rhombohedral Hf-Mn-Ir compound Hf2Mn3Ir (#166), under biaxial strain of -3% in the (11-20) plane by optPBE-vdW (remark: not the ground state) → magnetization M 0.69 μB per atom
trigonal WVS3Te (#156) by PBEsol+SOC → magnetization M 0.11 μB per atom
monoclinic Zr-Co-Fe-Ni compound Zr2Co2FeNi (#12), constrained to the Zr2Co2NiPd lattice by DFT-r2SCAN → magnetization M 0.61 μB per atom
rhombohedral FeF3 (R-3c) by DFT-PBEsol (remark: not the ground state) → magnetization M 1.25 μB per atom
tetragonal gadolinium oxybromide (#129) by PBEsol+SOC → magnetization M 2.32 μB per atom
CsVS2 (C2/c) by v2-sregTM → magnetization M 0.00 μB per atom
Gd3AlC (Pm-3m) by r²SCAN-L → magnetization M 4.23 μB per atom
tetragonal Mo-Ru-Co compound MoRu2Co (#123), constrained to the TaRu2Co lattice by PBEsol+SOC → magnetization M 0.00 μB per atom
cubic Ni-Ru compound NiRu (#221), constrained to the NiMn lattice by DFT-PBEsol → magnetization M 0.00 μB per atom
rhombohedral Mn-Ni compound MnNi3 (#166) by r²SCAN+rVV10 → magnetization M 1.38 μB per atom [measured: MnNi3 (Cu3Au type, Pm-3m): saturation moment per atom = 1.1 μB (0 K, ordered)]
tetragonal diiron boride (#140), P = 8 GPa by HSE12s → magnetization M 1.93 μB per atom [measured: Fe2B (CuAl2 type, I4/mcm) at ambient pressure: saturation moment per atom = 1.27 μB]
orthorhombic CuSiSO2 (#26), P = 4 GPa by DFT-r2SCAN (remark: doubtful) → magnetization M 0.08 μB per atom
triclinic AgO2F6 (#2), P = 1 GPa by vdW-DF-C09 → magnetization M 0.11 μB per atom
hexagonal Co-Pt compound CoPt5 (#189) by DFT-r2SCAN → magnetization M 0.73 μB per atom
CrFeCoSi (F-43m) by MS2 (remark: doubtful) → magnetization M 0.75 μB per atom [measured: CrFeCoSi (alloy, Fm-3m): saturation moment per atom = 0.705 μB (saturation magnetization)]
orthorhombic iron vanadate (#22) by r²SCAN+rVV10 → magnetization M 0.00 μB per atom
tetragonal titanium chromium nitride (TiCrN2) (#123) by BEEF-vdW → magnetization M 0.63 μB per atom
tetragonal vanadium ruthenium tantalum oxide (VRuTaO6) (#102) by HLE17 → magnetization M 0.11 μB per atom
rhombohedral sodium gadolinium selenide (NaGdSe2) (#166), -2.4% biaxial (0001) strain at constant perpendicular cell length by DFT-HSE06 → magnetization M 1.75 μB per atom
L12 FePt3 by DFT-HSE06 (remark: not the ground state) → magnetization M 1.33 μB per atom [measured: FePt3 (disordered fcc, Fm-3m): saturation moment per atom = 1 μB (disordered by cold working, low temperature)]
cubic barium ruthenium indium oxide (Ba2RuInO6) (#225), under biaxial strain of +0.5% in the (111) plane by DFT-r2SCAN (remark: not the ground state) → magnetization M 0.30 μB per atom
tetragonal W-Cu-Ni compound WCu2Ni (#123), constrained to the WRu2Ni lattice by DFT-PBEsol → magnetization M 0.57 μB per atom
Ba2CrNbO6 (Fm-3m) by LAK (remark: not the ground state) → magnetization M 0.30 μB per atom
tetragonal Mn-Co-Sn compound MnCo2Sn (#123) by DFT (LDA) → magnetization M 1.25 μB per atom [measured: MnCo2Sn (Fm-3m): saturation moment per atom = 1.225 μB (polycrystal, 4.2 K, magnetisation at 70 kOe)]
tetragonal Au-Cr compound Au4Cr (#87) by DFT-PBEsol (remark: not the ground state) → magnetization M 0.73 μB per atom
tetragonal manganese palladium copper germanide (MnPdCuGe2) (#119) by r²SCAN+SOC → magnetization M 0.77 μB per atom
trigonal Co-Cu-In compound CoCu2In2 (#156), P = 16 GPa by r²SCAN+rVV10 → magnetization M 0.27 μB per atom
orthorhombic Co-Ni-Ag-Ir compound CoNiAgIr (#25), uniaxial strain ∥ [010]: -0.5% by DFT-r2SCAN → magnetization M 0.92 μB per atom
tetragonal Cr-Mo-Pd compound CrMoPd8 (#83) by DFT-PBEsol (remark: not the ground state) → magnetization M 0.27 μB per atom
tetragonal Co-Pt-Ni-Al compound Co2PtNiAl2 (#99) by WC → magnetization M 0.24 μB per atom
tetragonal magnesium manganese silicide (MgMnSi) (#129) by rev-vdW-DF2 → magnetization M 0.53 μB per atom
tetragonal yttrium niobium vanadium silicide (Y4NbV3Si4) (#121), constrained to the Sc4NbV3Si4 lattice by DFT-r2SCAN (remark: doubtful: two programs disagree under PBEsol) → magnetization M 0.20 μB per atom